Computed values

1. Sr3ZrTi2O9 [Cmmm], at 6 GPa: HSE06 calculated bandgap energy 3.70 eV
2. ordered Ti0.25Zr0.75SSe [P3m1], +1% [1-100] uniaxial strain: HSEsol calculated bandgap energy 0.85 eV
3. LuPdAl [Pnma], +3% [001] uniaxial strain: HISS calculated bandgap energy 0.00 eV
4. Sc2AlBN4 [P-6m2]: HSE06 calculated bandgap energy 1.47 eV
5. C5H5Br5 [P2_1/c], at 4 GPa: SCAN calculated bandgap energy 3.81 eV
6. Co3CuAl3 [R3m], +3% [0001] uniaxial strain: PBEsol (remark: doubtful) calculated bandgap energy 0.00 eV
7. ordered Hg0.2Zn0.8S0.2Se0.8 [R3m]: HSE06 calculated bandgap energy 1.22 eV
8. AlB2-type YSi2, ε = +2% along [0001], all other strain components zero: HSE06 calculated bandgap energy 0.00 eV; vs experiment: unstrained YSi2 (phase not stated): band gap = 0 eV (metallic, no gap)
9. NbCo2 [P6_3/mmc]: HSE06 calculated bandgap energy 0.00 eV; vs experiment: NbCo2 (MgCu2 type, Fd-3m): band gap = 0 eV (a metal, no gap)
10. ordered Ga1.5Al1.5P2N [P3m1], -3.6% equibiaxial strain in (11-20): LDA calculated bandgap energy 0.00 eV
11. Ge3Si4C3 [Cm], at 16 GPa: HSE06 calculated bandgap energy 0.00 eV
12. Co2AgCu3 [P4/mmm]: AM05 calculated bandgap energy 0.00 eV
13. Co3Ni2 [P4/mmm], +2.25% equibiaxial strain in (110): HSE06 calculated bandgap energy 0.00 eV
14. Ti4FeCu3 [P4/mmm]: PBEsol calculated bandgap energy 0.00 eV
15. PdSe2 [Pnnm]: r2SCAN calculated bandgap energy 0.00 eV; vs experiment: PdSe2 (Pbca): band gap = 0.4 eV (powder, resistivity)
16. VTi5C6 [C2/m]: r2SCAN calculated bandgap energy 0.00 eV
17. Mg5RhCu [P4/mmm]: r2SCAN calculated bandgap energy 0.00 eV
18. Ge5SiC4 [Imm2], at 9 GPa: r²SCAN+rVV10 calculated bandgap energy 0.00 eV
19. ordered Ba1.5Sr0.5Ti2O5 [I4/mmm]: HISS calculated bandgap energy 0.00 eV
20. Sc3Co2Ga [P4/mmm], no spin: WC calculated bandgap energy 0.00 eV
21. PdNi2Si2 [I4/mmm], at 2 GPa: v2-sregTM calculated bandgap energy 0.00 eV
22. ZrTeSe4 [C2/m], +1.5% equibiaxial strain in (100): v2-sregTM calculated bandgap energy 0.71 eV
23. BaSiCl6 [Fm-3m]: r2SCAN calculated bandgap energy 3.52 eV
24. KNaSr2Cl6 [R3], +2.25% uniaxial strain along [11-20]: HSE06 calculated bandgap energy 6.60 eV